Ba6Cr5SiO16 in R32, rhombohedral by r2SCAN+U => magnetic moment 0.00 Bohr magnetons per atom
MgZnMn3Ti3O12 in R3, rhombohedral by r²SCAN => volumetric mass density 4.80 g/cc, energy of cohesion 5.70 eV/atom
MnF3 in P21/c by r2SCAN+U => energy above the lowest-energy combination of other phases -73 meV atom⁻¹
Mn2CrO4 in Imma, orthorhombic by r2SCAN+U => theoretical minimum direct band gap 1.00 eV
KLi2Te2 in I4/mmm by GGA-PBE => magnetic moment 0.00 Bohr magnetons per atom
CN2S2Cl2 in Fmm2 by r2SCAN+D4 => E_f 0.12 eV/atom
ZrZnAl2 in P4/mmm, tetragonal, compare: mixture by BEEF-vdW against the same mixture => E(compound) − E(competing-phase mixture) in BEEF-vdW -8 meV atom⁻¹
CaAgCuF6 in R-3, rhombohedral by r²SCAN => magnetic moment 0.00 Bohr magnetons per atom
La2NI in P6_3/mmc, hexagonal by r2SCAN+rVV10 => E_f -1.53 eV/atom
fluorite-type CoSi2 by GGA-PBE => average volume per atom 12.8 Å^3/atom [measured: volume = 12.87 Å³/atom (diffraction)]
NaCl3 in Cmcm, orthorhombic by HSE => theoretical bandgap energy 4.14 eV
CuAu2RhO4 in P2/m, monoclinic by r²SCAN => magnetic moment 0.00 Bohr magnetons per atom
ZrHg2GeTe in P4/nmm, tetragonal by r²SCAN => E_f -0.53 eV/atom
S2Br in Pban by r2SCAN+D4 => average volume per atom 34.0 Å^3/atom
SrCdSb2 in P2_1/m, monoclinic by r2SCAN+rVV10 => average volume per atom 29.6 Å^3/atom
GdRh3B in Pm-3m by r²SCAN => average volume per atom 14.7 Å^3/atom [measured: volume = 14.64 Å³/atom (diffraction)]
RbSrBr3 in Pnma, orthorhombic by r2SCAN+rVV10 => magnetic moment 0.00 Bohr magnetons per atom
RbCaU2S4 in R-3m, rhombohedral by GGA-PBE => E_f -1.50 eV/atom
CsTl2Bi in Fm-3m by GGA-PBE => magnetic moment 0.00 Bohr magnetons per atom
CrV4O4F2 in P2/m, monoclinic by r2SCAN+U => average volume per atom 11.4 Å^3/atom
Ac2O2S in I4/mmm, tetragonal by r²SCAN => E_f -3.35 eV/atom
Ta3ReOs2Si3 in Ima2, orthorhombic by GGA-PBE => E_f -0.51 eV/atom
Cs3Ba2SbBr4 in R-3m, rhombohedral by r2SCAN+rVV10 => volumetric mass density 4.14 g/cc, energy above the lowest-energy combination of other phases 40 meV atom⁻¹, energy of cohesion 3.48 eV/atom
BeCN2 in Cm by r2SCAN+rVV10 => volumetric mass density 2.26 g/cc, energy above the lowest-energy combination of other phases 116 meV atom⁻¹, energy of cohesion 5.83 eV/atom